DFT results

Calculations on B3Al4As6Bi (Imm2) with PET-OMAD-S (machine-learned potential) yield a volume per atom of 19.6 Å³/atom.

With PET-OMAD-S (machine-learned potential), we obtain for Sc4CSeS2 (Cmme, orthorhombic) a volume per atom of 16.7 Å³/atom.

With HISS, we obtain for Ta6W5Al (Immm, orthorhombic) a volume per atom of 16.7 Å³/atom.

With BEEF-vdW, we obtain for Sc3Cd2In (P4/mmm, tetragonal) ((100) plane strained biaxially by +2.4%) a volume per atom of 22.9 Å³/atom.

Calculations on Cd2SiO4 (I4/mmm) with r2SCAN yield a volume per atom of 10.5 Å³/atom.

With PBEsol, we obtain for FeCo5Pd (R3m, rhombohedral) (-2.4% axial strain in the [11-20] direction) a volume per atom of 11.2 Å³/atom.

With MACE-MPA-0 (machine-learned potential), we obtain for Co7Ag (P-6m2, hexagonal) (-1.2% axial strain in the [11-20] direction) a volume per atom of 11.8 Å³/atom.

Calculations on C2H4FNS (P-1) (at 3 GPa) with HSE06+D3 yield a volume per atom of 9.6 Å³/atom.

Calculations on Sr2CoGe (R3m, rhombohedral) (-1% axial strain in the [0001] direction) with PBEsol+SOC yield a volume per atom of 29.5 Å³/atom.

Calculations on SrMg2Ti2O7 (P1, triclinic) (Cm-ordered, unlike-pair fraction 67%) with PBEsol (remark: doubtful: it relaxed to a cell whose proportions differ from the given one's by over 8%) yield a volume per atom of 11.3 Å³/atom.

With HSE06, we obtain for ZnVPO6 (Cm, monoclinic) a volume per atom of 12.0 Å³/atom.

With rev-vdW-DF2, we obtain for InGeS3 (C2/m) (at 1.5 GPa) a volume per atom of 21.9 Å³/atom.

Calculations on Fe6BSi2 (P-62m, hexagonal) ((0001) plane strained biaxially by -1.5%) with r2SCAN yield a volume per atom of 10.6 Å³/atom.

Calculations on Sr4PdAu3 (Pmm2, orthorhombic) (+1.5% axial strain in the [001] direction) with MACE-MPA-0 (machine-learned potential) yield a volume per atom of 29.9 Å³/atom.

Calculations on C6H5FN2 (P-1, triclinic) with rVV10 yield a volume per atom of 10.0 Å³/atom.

Calculations on Ba4Ga3Pb (Pmm2, orthorhombic) with PBEsol yield a volume per atom of 35.3 Å³/atom.

Calculations on C7H8O2Te (P-1, triclinic) (external pressure of 4 GPa) with rVV10 yield a volume per atom of 8.9 Å³/atom.

With HSE06, we obtain for Mg2InSbO6 (R3, rhombohedral) (-2% axial strain in the [0001] direction) a volume per atom of 11.1 Å³/atom.

With PET-OMAD-S (machine-learned potential), we obtain for Nb4Al (Fmmm, orthorhombic) (+0.75% axial strain in the [001] direction) a volume per atom of 17.2 Å³/atom.

Calculations on MnAl2TiO6 (R3, rhombohedral) ((0001) plane strained biaxially by +1%) with PBEsol (remark: not the ground state) yield a volume per atom of 9.6 Å³/atom.

Calculations on Ba2MgSeO6 (Fm-3m) (+1.2% biaxial strain in the (001) plane) with MACE-MPA-0 (machine-learned potential) yield a volume per atom of 13.3 Å³/atom.

With PET-OMAD-S (machine-learned potential), we obtain for Ti4Ru3Cu (Fmmm, orthorhombic) a volume per atom of 14.1 Å³/atom.

With r2SCAN, we obtain for Hf3PtS4Te4 (R3m, rhombohedral) a volume per atom of 26.9 Å³/atom.

In experiments on unstrained As (R-3m), the volume is 21.52 Å³/atom (299 K, diffraction). Calculations on gray arsenic ((0001) plane strained biaxially by +1.2%) with rev-vdW-DF2 yield a volume per atom of 22.1 Å³/atom.

In the lab, C5H4N2O3S2 (P-1) at ambient pressure shows a volume of 11.38 Å³/atom (293 K, diffraction). With PET-MAD-S 1.6+D3(BJ) (machine-learned potential), we obtain for C5H4N2O3S2 (P-1, triclinic) (external pressure of 1 GPa) a volume per atom of 10.3 Å³/atom.

Calculations on caesium bifluoride (P63/mmc, hexagonal) with HSE06 yield a volume per atom of 23.9 Å³/atom.

With PBEsol, we obtain for Sn3Se4 (C2/m, monoclinic) a volume per atom of 27.3 Å³/atom.

Calculations on Hf2OCl5 (I4/mmm) with SevenNet-l3i5 (machine-learned potential) yield a volume per atom of 28.0 Å³/atom.

With PBEsol, we obtain for Rb2PbSe2O8 (R-3m, rhombohedral) a volume per atom of 16.2 Å³/atom.

Calculations on KIrSe2 (P-3m1, trigonal) with GAM yield a volume per atom of 24.3 Å³/atom.

Calculations on ZrCdMg2 (P4/mmm, tetragonal) with PET-MAD-S 1.6 (machine-learned potential) yield a volume per atom of 21.4 Å³/atom.

With rVV10, we obtain for GeH2Cl2 (C2/m, monoclinic) a volume per atom of 20.8 Å³/atom.